Calculated properties

PBEsol gives Nb7Au (P4/mmm) (at 4 GPa) a cell volume per atom of 17 Å³/atom. HSE06 predicts that Ga2 Ge1 Zr1 (P4/mmm) has a cell volume per atom of 17 Å³/atom. r2SCAN predicts that Ba3 Be1 N2 S1 (P4/mmm) has a cell volume per atom of 24 Å³/atom. HSE06 gives ordered In₀.₇₅Al₀.₂₅Sb₀.₅As₀.₅ (Pmm2) a cell volume per atom of 30 Å³/atom. HSE06 gives Hf1 Ni6 Sc3 Zr2 (C2/m) (-1% biaxial strain parallel to (001)) a cell volume per atom of 16 Å³/atom. LDA gives alpha-SnS (Pnma) (at 3 GPa) a cell volume per atom of 21 Å³/atom. In the lab, SnS (Pnma) at ambient pressure shows a volume of 24.19 Å³/atom (diffraction). PET-OMat-S+D3(BJ) (machine-learned potential) gives Br1 Cl2 Nb1 O1 (C2/m) (pressure: 8 GPa) a cell volume per atom of 19 Å³/atom. r2SCAN-L gives rutile GeO₂ ([110] axis strained uniaxially by -2%) a cell volume per atom of 9 Å³/atom. When unstrained GeO2 (P42/mnm) is measured, the volume is 9.21 Å³/atom (diffraction). HSE06 predicts that Fe3 Mo1 Si2 (P4/mmm) ([001] axis strained uniaxially by +0.8%) has a cell volume per atom of 11 Å³/atom. MS2 predicts that Br6 Cs1 Ge1 Sc1 (P312) (pressure: 2 GPa) has a cell volume per atom of 34 Å³/atom. rigid-ion Morse (force field) gives LiNbO3-type ZnSnO₃ (+3% biaxial strain parallel to (112̄0)) a cell volume per atom of 11 Å³/atom. PET-MAD-S 1.6+D3(BJ) (machine-learned potential) predicts that Au1 Cu1 Ga2 Se3 Te1 (Cm) has a cell volume per atom of 24 Å³/atom. PBEsol predicts that N2 P1 Rb1 (I4/mcm) has a cell volume per atom of 20 Å³/atom. PBEsol gives ordered Cd₀.₂₅Zn₀.₇₅Se (R3m) a cell volume per atom of 24 Å³/atom. PBEsol gives Au2 In1 (Cmcm) a cell volume per atom of 19 Å³/atom. r2SCAN gives cubic BaZrO₃ (Pm3̄m) ([001] axis strained uniaxially by -2%) a cell volume per atom of 15 Å³/atom. Experimentally, unstrained BaZrO3 (Pm-3m) has a volume of 14.73 Å³/atom (diffraction). mBEEF gives Mo1 Ru1 Ti2 (Fm3̄m) a cell volume per atom of 15 Å³/atom. PBEsol gives Mo3 Nb1 Pt1 Ta3 (Pmmm) a cell volume per atom of 16 Å³/atom. LDA gives Be2SeS (Imma) a cell volume per atom of 16 Å³/atom. r2SCAN gives Co1 Nb1 Ta1 (Imma) a cell volume per atom of 16 Å³/atom. r2SCAN predicts that Nb3 Pd2 (I4/mmm) (-3% biaxial strain parallel to (001)) has a cell volume per atom of 16 Å³/atom. PBEsol gives MgNiP (P63/mmc) a cell volume per atom of 15 Å³/atom. PBEsol gives cubic perovskite SrFeO₃ (+1.5% biaxial strain parallel to (110)) a cell volume per atom of 11 Å³/atom. SevenNet-l3i5 (machine-learned potential) gives Ge2 Lu1 O7 Sc1 (C2) a cell volume per atom of 13 Å³/atom.